| crystal | symmetry | system | method | remark | result | experimental value |
|---|---|---|---|---|---|---|
| B2AsSb | R3m | -1% uniaxial strain along [0001] | PBE | - | elastic strain energy 1.343 meV/atom; axial stress under uniaxial loading (tensile positive) -2.659 GPa | - |
| In4Se3S | P3m1 | - | PBE+D3(BJ) | - | direction-averaged hole mass m_h (harmonic mean) 0.153 m_e; Voigt–Reuss–Hill shear modulus 14.50 GPa; modulus of elasticity (Hill average) 37.00 GPa; elastic tensor component C11 64.66 GPa; elastic tensor component C12 21.38 GPa | - |
| MoNiP | No. 189 | - | PBEsol | - | V/N 12 A^3/atom | volume 12.24 Å³/atom (diffraction) |
| Nb4AlN5 | C2/m | - | PET-OMat-S (machine-learned potential) | - | lowest Γ-point phonon frequency excluding acoustic modes (imaginary reported as negative) 84.15 cm⁻¹ | - |
| FeCoPtNi | No. 47 | - | MACE-MPA-0 (machine-learned potential) | - | formation energy from the elements -0.1 eV/atom | - |
| Ba2TiSnO6 | No. 123 | under uniaxial strain of +1.5% in the [100] direction | revTPSS | - | theoretical band-gap energy 1.9 eV | - |
| Cu2O | No. 224 | - | PBE+U | - | direction-averaged hole mass m_h (harmonic mean) 0.667 m_e; Voigt–Reuss–Hill shear modulus 7.82 GPa; modulus of elasticity (Hill average) 22.84 GPa; elastic tensor component C11 104.9 GPa; elastic tensor component C12 92.89 GPa | hole mass 0.575 m_e (cuprite, time-resolved cyclotron resonance), shear modulus 10.35 GPa (Cu2O type, Hill average from single-crystal elastic constants, ultrasonic pulse), Young's modulus 30.12 GPa (cuprite, 293 K), C11 121 GPa (cuprite, simple cubic, quoted earlier experiment), C12 108.6 GPa (cuprite, 293 K) |
| FeYAsS | No. 129 | ferromagnetic (100) sheets with alternating magnetization | PW91 | - | DOS within ~0.4 eV of E_F 0.689 states/eV per atom; maximum atom-resolved spin moment 1.652 Bohr magnetons | - |
| Ca2WTeO8 | No. 82 | (100) biaxial strain, ε = -3% | PBEsol | - | V/N 13 A^3/atom | - |
| AlCdInO4 | No. 160 | - | SevenNet-0 (machine-learned potential) | without LO-TO splitting | highest Γ-point phonon frequency 615 cm⁻¹ | - |
| In3AlO6 | No. 146 | - | HSE06@PBE | - | theoretical band-gap energy 3.3 eV | - |
| WSSe | - | free-standing 2D crystal, ΔL/L_0 = +3% along the in-plane direction orthogonal to a shortest lattice vector, other dimensions clamped | GFN1-xTB (tight binding) | doubtful | direction-averaged hole mass m_h (harmonic mean) 0.733 m_e | - |
| In3NTe3 | No. 189 | - | PET-OMat-S (machine-learned potential) | - | lowest Γ-point phonon frequency excluding acoustic modes (imaginary reported as negative) -84.01 cm⁻¹ | - |
| Ge4SSe3 | No. 4 | under uniaxial strain of -2.4% in the [010] direction | HSE06@PBE | - | theoretical minimum direct energy gap 1.446 eV | - |
| HfGeO4 | I-4m2 | - | AM05 | without LO-TO splitting | highest Γ-point phonon frequency 734 cm⁻¹ | - |
| In3AlP4 | No. 38 | - | PBE | - | direction-averaged hole mass m_h (harmonic mean) 0.177 m_e | - |
| α-Zr2N2S | - | - | PBEsol | - | V/N 14 A^3/atom | volume 14.43 Å³/atom (diffraction) |
| CdSiAs2 | No. 156 | under 2 GPa pressure | r²SCAN | - | DOS within ~0.2 eV of E_F 0.316 states/eV per atom; average Fermi velocity 4.099 10⁵ m/s | - |
| Sr2FeVO6 | P4/mmm | at 16 GPa | PBEsol | - | unit-cell edge length a 3.727 Å; lattice parameter c 7.358 Å; crystal density 6.141 g cm⁻³; mean nearest-neighbor separation 1.991 Å; shortest O–neighbor distance in the first coordination shell 1.817 Å; largest O–ligand distance in the first coordination shell 1.864 Å | - |
| Ga2InB3P6 | No. 146 | under 3 GPa pressure | rev-vdW-DF2 | - | crystal density 4.204 g cm⁻³; mean nearest-neighbor separation 2.002 Å; average P-site bond length (first coordination sphere) 1.945 Å | - |
| RbFeCl3 | P63/mmc | -2% biaxial strain in the (0001) plane | PBEsol | - | DOS within ~0.2 eV of E_F 1.044 states/eV per atom; spin polarization near the Fermi level -100 %; maximum atom-resolved spin moment 3.461 Bohr magnetons; elastic strain energy 3.362 meV/atom; average in-plane normal stress (+ tensile, − compressive) -0.934 GPa | unstrained RbFeCl3 (P63/mmc): ordered moment 2 μB (for Fe, 1.6 K, neutron powder diffraction) |
| BaSnF6 | R-3 | - | PBE | - | V/N 23 A^3/atom | - |
| K2BiSbF12 | Cmmm | - | PET-OMAD-S (machine-learned potential) | - | V/N 18 A^3/atom | - |
| Cd4SeSTe2 | No. 123 | - | r2SCAN+rVV10 | - | V/N 25 A^3/atom | - |
| Sn2Si3CGe4 | No. 160 | - | PET-OMAD-S (machine-learned potential) | - | elastic tensor component C44 10.97 GPa; Poisson's ratio (Voigt–Reuss–Hill average) 0.377; empirical-model Hv 2.843 GPa; v_L (polycrystal) 4.452 km s⁻¹; polycrystalline transverse sound velocity 1.977 km s⁻¹; θ_D from the mean sound velocity 238.8 K | - |
| orthorhombic CsPbBr3 | No. 62 | under uniaxial strain of +1% in the [100] direction | MACE-MPA-0+D3(BJ) (machine-learned potential) | - | V/N 38 A^3/atom | unstrained CsPbBr3 (Pnma): volume 39.66 Å³/atom (293 K, diffraction) |
| YbNbO4 | No. 65 | - | PBE | - | average electron effective mass 0.91 m_e | - |
| 15R-ZnS | - | - | PBEsol | - | theoretical minimum direct energy gap 2.116 eV | ZnS (zinc blende, F-43m): band gap 3.68 eV (direct, bulk) |
| Cd4TeSSe2 | No. 156 | (0001) biaxial strain, ε = -1.5% | PET-MAD-S 1.6 (machine-learned potential) | - | elastic strain energy 3.240 meV/atom; average in-plane normal stress (+ tensile, − compressive) -1.190 GPa | - |
| Ag2PdSn | No. 6 | under uniaxial strain of -2% in the [001] direction | PBEsol | - | largest Sn–ligand distance in the first coordination shell 3.136 Å; average strain perpendicular to the loading direction 0.744 % | - |
| GaAl2AsSb2 | No. 44 | under 4.5 GPa pressure | PET-OMat-S (machine-learned potential) | without LO-TO splitting | highest Γ-point phonon frequency 372 cm⁻¹ | - |
| MgCdSe2 | P63mc | on the lattice of MgZnSe2 | PET-MAD-S 1.6 (machine-learned potential) | without LO-TO splitting | highest Γ-point phonon frequency 366 cm⁻¹ | - |